First-principles data

Al1 Co3 Mo1 Ta3 [P-6m2]; LAK (remark: doubtful: it includes the strain energy of another functional's geometry); formation energy from the elements: 0.41 eV atom⁻¹
Au1 Ga1 Zr1 [P-6m2]; RPA@r2SCAN (remark: doubtful: it includes the strain energy of another functional's geometry); formation energy from the elements: -0.64 eV atom⁻¹
Ga2 Y1 [I41/amd]; GAM; formation energy from the elements: -0.45 eV atom⁻¹; vs experiment: Ga2 Y1 (P6/mmm): formation enthalpy = -0.7058 eV/atom (powder, high-temperature direct synthesis calorimetry)
IrSnSe4 [P2/m]; RPA@r2SCAN; formation energy from the elements: -0.38 eV atom⁻¹
Nb1 Re3 S2 Se6 [P-6m2]; rev-vdW-DF2; formation energy from the elements: -0.35 eV atom⁻¹
FeV2S6 [C2/m]; PET-OMat-S (machine-learned potential) (remark: doubtful: it includes the strain energy of another functional's geometry); formation energy from the elements: -0.68 eV atom⁻¹
Ga3 N2 P1 [R3]; PET-OMat-S (machine-learned potential); formation energy from the elements: -0.28 eV atom⁻¹
Lu1 Sn2 Zn1 [P4/nmm]; PET-OMAD-S (machine-learned potential); formation energy from the elements: -0.46 eV atom⁻¹
H6 Pd1 Sr1 [R-3m]; HSE06; formation energy from the elements: -0.30 eV atom⁻¹
As1 Sc1 Te1 [P4/nmm]; PET-OMAD-S (machine-learned potential); formation energy from the elements: -1.05 eV atom⁻¹
Cu1 Fe2 Pd1 Te8 [C2/m]; GAM (remark: doubtful: it includes the strain energy of another functional's geometry); formation energy from the elements: 0.30 eV atom⁻¹
Al2 In1 Ru5 [Cmmm]; PET-OMat-S (machine-learned potential); formation energy from the elements: -0.12 eV atom⁻¹
Be4 Se5 Te1 Zn2 [P3m1]; PBEsol; formation energy from the elements: -0.64 eV atom⁻¹
Cd1 O4 Sn1 Zn2 [P3m1]; r2SCAN+rVV10 (remark: doubtful: it includes the strain energy of another functional's geometry); formation energy from the elements: -1.32 eV atom⁻¹
C12H8AgN5S3 [C2]; r2SCAN (remark: doubtful: it includes the strain energy of another functional's geometry); formation energy from the elements: 0.14 eV atom⁻¹
C4 Hf2 Nb1 W1 [C2/m]; SevenNet-0 (machine-learned potential); formation energy from the elements: -0.64 eV atom⁻¹
Hf1 In1 S2 [R-3m]; optB88-vdW; formation energy from the elements: -1.40 eV atom⁻¹
Cd2 Hg2 S3 Te1 [P4mm]; r2SCAN-L (remark: doubtful: it includes the strain energy of another functional's geometry); formation energy from the elements: -0.32 eV atom⁻¹
As4 Ga1 In5 Sb2 [P3m1]; PBEsol; formation energy from the elements: -0.13 eV atom⁻¹
Au3 In1 O6 [P-1]; PBEsol (remark: doubtful: it relaxed to a cell whose proportions differ from the given one's by over 8%); formation energy from the elements: -0.57 eV atom⁻¹
Al7 As7 In1 P1 [Cm]; PBEsol; formation energy from the elements: -0.41 eV atom⁻¹
Pt7 Sn1 [Fm-3m]; LDA; formation energy from the elements: -0.17 eV atom⁻¹
ZnCdH4F8 [F222]; LDA (remark: doubtful: it includes the strain energy of another functional's geometry); formation energy from the elements: -2.27 eV atom⁻¹
Co1 Mo1 W1 [P3m1]; rSCAN (remark: doubtful: it includes the strain energy of another functional's geometry); formation energy from the elements: 0.38 eV atom⁻¹
Ga4 Se8 Sn1 [R3m]; PBEsol; formation energy from the elements: -0.44 eV atom⁻¹
Cu1 Mg2 Mn1 Pt2 Ti2 [P-4m2]; PBEsol; formation energy from the elements: -0.48 eV atom⁻¹
Ca2 Cu2 Mg1 [Immm]; PET-OMat-S (machine-learned potential); formation energy from the elements: -0.15 eV atom⁻¹
rhodium monoarsenide (RhAs) [P63/mmc]; PET-OMat-S (machine-learned potential); formation energy from the elements: -0.39 eV atom⁻¹
Co2 Ni1 Pt6 [Fmmm]; PBEsol; formation energy from the elements: -0.09 eV atom⁻¹
Cd1 Mg2 Se4 Zn1 [Cm]; rSCAN (remark: doubtful: it includes the strain energy of another functional's geometry); formation energy from the elements: -1.13 eV atom⁻¹
Hf1 Si2 Ti3 [Fmm2]; PET-OMat-S (machine-learned potential); formation energy from the elements: -0.68 eV atom⁻¹
In5 Ru1 Y1 [P4/mmm]; PET-OMat-S (machine-learned potential); formation energy from the elements: -0.29 eV atom⁻¹